Simulation summary

1. hexagonal Li2Ba2PSb (P-6m2), (11-20) facet, t_film = 4.7 Å: PBEsol VBM depth below vacuum 2.65 eV
2. cubic MnTiF6 (manganese fluorotitanate) (Fm-3m), (001) facet, t_film = 11.9 Å: HSE06 total magnetic moment per atom 0.62 Bohr magnetons per atom
3. MnCu2Al Heusler alloy (Fm-3m): TM density of states N(E) averaged over approximately EF ± 0.2 eV 0.324 states/eV per atom, average Fermi velocity 7.704 10⁵ m/s, spin polarization near the Fermi level 0.23 %, maximum local spin moment 3.454 Bohr magnetons; vs observed: ordered moment = 3.7 μB (for Mn, 77 K, neutron diffraction)
4. orthorhombic ZrNbMo (Imma), W on the Mo site, doped with 12.5% tungsten: r2SCAN density of states N(E) averaged over approximately EF ± 0.4 eV 1.060 states/eV per atom